First-principles data

| compound | space group | functional | remark | ΔEf [eV/atom] | measured |
|---|---|---|---|---|---|
| Ba2InPbP | P21/m | BEEF-vdW | doubtful: it includes the strain energy of another functional's geometry | -0.71 | - |
| TiWP2 | P-3m1 | DFT-HSE06 | doubtful: it includes the strain energy of another functional's geometry | -0.83 | - |
| HfTa5Mo6 | Immm | DFT-HSE06 | doubtful: it includes the strain energy of another functional's geometry | -0.14 | - |
| YLu2AlLa12O4 | Pmm2 | DFT-PBEsol | - | -1.21 | - |
| NiRu3Co4Si3Ge | Pm | DFT-r2SCAN | - | -0.26 | - |
| PbB2O3F2 | P31m | r2SCAN+rVV10 | - | -2.66 | - |
| Fe5Pt3Pd2 | P4/mmm | DFT-HSE06 | doubtful: it includes the strain energy of another functional's geometry | -0.43 | - |
| CoPdGe2Si2 | R3m | MACE-MPA-0 (machine-learned potential) | - | -0.22 | - |
| TiSiGe | Fdd2 | vdW-DF2 | doubtful: it includes the strain energy of another functional's geometry | -0.05 | - |
| TiSn2TaSe6S2 | Pm | SOGGA | doubtful: it includes the strain energy of another functional's geometry | -0.64 | - |
| Sr3Pd6Sn3AsP2 | Fmm2 | SOGGA | doubtful: it includes the strain energy of another functional's geometry | -0.78 | - |
| TiSi3C4 | P3m1 | vdW-DF3-opt1 | - | -0.24 | - |
| BeP2 | P41212 | DFT (LDA) | doubtful: it includes the strain energy of another functional's geometry | -0.33 | - |
| In5NP2Sb2 | R3m | DFT-PBEsol | - | 0.08 | - |
| Hf2FePdSb2 | I-42d | r2SCAN+rVV10 | - | -0.64 | - |
| Ta8PdPt | P-1 | DFT-PBEsol | - | -0.19 | - |
| NaCuC2 | P4/mmm | MACE-MPA-0 (machine-learned potential) | - | 0.26 | - |
| LiZrPtGa | F-43m | BEEF-vdW | doubtful: it includes the strain energy of another functional's geometry | -0.79 | - |
| HfTi2SiO8 | Cmm2 | DFT-r2SCAN | - | -3.24 | - |
| W2B3 | Imm2 | r2SCAN+SOC | doubtful: it includes the strain energy of another functional's geometry | -0.28 | - |
| AgSCO3F3 | R-3 | r2SCAN+D4 | doubtful: it includes the strain energy of another functional's geometry | -1.36 | - |
| Hf2ZrV2Se10 | C2/m | r2SCAN+D3(BJ) | - | -1.22 | - |
| In5AlP6 | R3 | DFT-PBEsol | - | -0.27 | - |
| Sc3GaO | Cmcm | DFT-r2SCAN | - | -1.67 | - |
| H3CdSI3 | P1 | rVV10 | - | -0.46 | - |
| FeGa3 | P42/mnm | DFT-r2SCAN | doubtful: it includes the strain energy of another functional's geometry | -0.11 | formation enthalpy -99.2 kJ/mol (powder, 298 K, direct synthesis calorimetry) |
| SrLa4 | I4/mmm | DFT-HSE06 | doubtful: it includes the strain energy of another functional's geometry | 0.05 | - |
| NbAu2 | Cmcm | PET-MAD-S 1.6 (machine-learned potential) | - | -0.13 | - |
| ZrHgS2 | C2/c | DFT-PBEsol | - | -1.13 | - |
| Ni2Pt2Ag5 | Immm | DFT-r2SCAN | - | 0.08 | - |
| Y5CS5 | C2/m | DFT (LDA) | doubtful: it includes the strain energy of another functional's geometry | -1.96 | - |
| V4AuAlC2 | P-6m2 | DFT-PBEsol | - | -0.52 | - |